DFT results

* Gd4Rh7Sb6 [No. 229]: PBE+U largest on-site spin moment 6.900 μB
* CaMn3V4O12 [No. 8]: PBE+U largest on-site spin moment 4.530 μB
* VSe2 [No. 205], at p = 3 GPa: PBEsol largest on-site spin moment 2.284 μB
* WTi3O8 [No. 21]: PBEsol largest on-site spin moment 0.326 μB
* NiCu3Al6 [No. 156]: PBE largest on-site spin moment 0.000 μB
* LiVAsO5 [Pnma], -0.75% uniaxial strain along [100]: PBE largest on-site spin moment 0.957 μB, strain energy 0.182 meV/atom, stress along the uniaxial loading direction (positive for tension) -0.397 GPa
* KMnS2 [No. 15], +1.6% [100] uniaxial strain, lateral dimensions fixed: PBE largest on-site spin moment 1.716 μB, strain energy 0.449 meV/atom, stress along the uniaxial loading direction (positive for tension) 0.487 GPa
* ZrTi3VN5 [No. 107]: HSE06 largest on-site spin moment 1.420 μB
* CuSeO4 [No. 63]: PBEsol largest on-site spin moment 0.634 μB [measured: CuSeO4 (Pnma): ordered moment 0.9 μB (for Cu, give or take 0.1, at 7.2 K, by neutron diffraction, on a powder)]
* YMn3Co [No. 166]: PBE largest on-site spin moment 3.850 μB
* VMoO5 [No. 85], -2.4% (001) biaxial strain: r2SCAN largest on-site spin moment 0.936 μB [measured: unstrained VMoO5 (P4/n): ordered moment 0.41 μB (for V, 2 K, neutron powder diffraction)]
* cubic K2MnF6: PBEsol largest on-site spin moment 2.692 μB
* In2MnTiTe4 [No. 121]: revPBE largest on-site spin moment 3.957 μB
* RbCuFeF6 [No. 15]: r2SCAN largest on-site spin moment 4.250 μB
* layered Li2MnO3: r2SCAN largest on-site spin moment 2.880 μB [measured: ordered moment 2.296 μB (single crystal, for Mn, 10 K, single-crystal neutron diffraction)]
* VOCl, free-standing 2D crystal, +1% in-plane biaxial strain: HSE06 largest on-site spin moment 1.882 μB
* spinel MnO2, antiferromagnetic order between adjacent (001) planes: LDA+U largest on-site spin moment 2.995 μB [measured: MnO2 (rutile, P42/mnm): ordered moment 2.34 μB (for Mn, neutron scattering)]
* CuInCr4S8 [F-43m]: PBE largest on-site spin moment 2.706 μB [measured: ordered moment 2.54 μB (A-site ordered spinel (breathing pyrochlore), for Cr, 2 K, powder neutron diffraction)]
* WReS3Se [P3m1]: rVV10 (remark: doubtful) largest on-site spin moment 0.392 μB
* Eu2Pt5Pd2In16 [No. 65]: PBE+U largest on-site spin moment 6.730 μB
* Ni3TeO6 [No. 146], -3% (0001) biaxial strain: SCAN largest on-site spin moment 1.666 μB [measured: unstrained Ni3TeO6 (R3): ordered moment 2.03 μB (for Ni, neutron powder diffraction)]
* CoGa2O4 [No. 227], +2% [110] uniaxial strain, lateral dimensions fixed: PBE largest on-site spin moment 2.545 μB, strain energy 3.446 meV/atom, stress along the uniaxial loading direction (positive for tension) 5.421 GPa
* rutile-type NiF2: PBE largest on-site spin moment 1.630 μB [measured: ordered moment 2 μB (tetragonal, for Ni, 23 K)]
* tetragonal PbVO3, antiferromagnetic order between adjacent (001) planes: PBE largest on-site spin moment 1.077 μB
* BaCaFeNbO6 [No. 216], fixed SrCaFeNbO6 cell: PBE largest on-site spin moment 2.467 μB
* Co4Al3C2 [No. 123]: PBE largest on-site spin moment 0.290 μB
* Li4Ag3VO6 [No. 146]: PBE+U largest on-site spin moment 0.000 μB
* AgInV2O6 [No. 123]: PBE+U (remark: doubtful) largest on-site spin moment 0.942 μB
* YFe2C2 [No. 70]: PBE largest on-site spin moment 0.000 μB
* Fe2Mn3V4O18 [No. 2]: r2SCAN largest on-site spin moment 3.960 μB
* CrVO3 [No. 155], -2% (0001) biaxial strain: PBE+U (remark: doubtful: the cells may be in different spin or electronic states, so their differences needn't come from the stated change) largest on-site spin moment 2.736 μB
* Li6MnCl8 [No. 225]: r2SCAN largest on-site spin moment 4.517 μB